DFT results

In experiments on unstrained InNbO4 (P2/c), the volume is 11.96 Å³/atom (diffraction). Calculations on InNbO4 [P2/c] (+1% biaxial strain in the (001) plane) with HSE06 yield a volume of 12.2 Å³/atom.